First-principles data

formula & space group & experiment & theory & calculated smallest direct gap [eV] \\
\hline
rhombohedral InGaZnO$_{4}$ & #160 & InGaZnO4 (R-3m): band gap 3.27 eV (powder, optical gap) & DFT-PBEsol & 1.031 \\